DFT results

[DFT-PBE] half-Heusler TiCoSn: magnetic moment = 0.27 Bohr magnetons per atom [observed: saturation moment per atom = 0.119 μB (C1_b half-Heusler)]
[r2SCANh] L12 Pd3Sn (Pm-3m): atomic volume = 15.9 Å^3/atom [observed: volume = 15.71 Å³/atom (diffraction)]
[DFT (LDA)] Li2SiO3 (Cmc21): lattice parameter a = 9.227 Å, lattice constant b = 5.281 Å, c lattice constant = 4.603 Å [observed: a = 9.394, b = 5.404, c = 4.649 Å (298 K, diffraction, on the paper's own axes)]
[BLYP] Sr(NO3)2 (Pa-3): heat of formation = -1.03 eV atom⁻¹ [observed: formation enthalpy = -978.2 kJ/mol (298 K)]
[RPBE] BaMn2As2 (I4/mmm): lattice parameter a = 4.172 Å, c lattice constant = 13.545 Å [observed: a = 4.169, c = 13.473 Å (tetragonal ThCr2Si2-type, single crystal, 293 K, single-crystal x-ray diffraction)]
[LAK] B2 YMg: compression modulus = 46 GPa [observed: bulk modulus = 42 GPa (Voigt average from measured stiffnesses)]
[SCAN] hexagonal La2O2S (P-3m1): heat of formation = -3.50 eV atom⁻¹ [observed: formation enthalpy = -1724 kJ/mol (powder, average of compiled experimental values)]
[RPBE] V4O7 (P-1): lattice parameter a = 5.598 Å, lattice constant b = 6.871 Å, c lattice constant = 7.114 Å, α = 64.25 °, ∠(a, c) = 70.44 °, unit-cell parameter γ = 75.01 ° [observed: a = 5.504 Å (four-circle X-ray diffraction, on the paper's own axes)]
[vdW-DF3-opt2] α-MnAs (P63/mmc): lattice parameter a = 3.621 Å, c lattice constant = 5.362 Å [observed: a = 3.719, c = 5.702 Å (hexagonal NiAs-type, 300 K)]
[optB86b-vdW] tetragonal BaTiO3: lattice parameter a = 3.977 Å, c lattice constant = 4.073 Å [observed: a = 3.996, c = 4.03 Å (tetragonal perovskite, polycrystal, XRD)]
[RPBE] α-SnS (Pnma): heat of formation = -0.40 eV atom⁻¹ [observed: formation enthalpy = -100.4 kJ/mol, or -0.5203 eV/atom (298 K, marked uncertain)]
[r2SCAN+D3] Ta3N5 (Cmcm): lattice parameter a = 3.866 Å, lattice constant b = 10.237 Å, c lattice constant = 10.269 Å [observed: a = 3.886, b = 10.212, c = 10.262 Å (diffraction, on the paper's own axes)]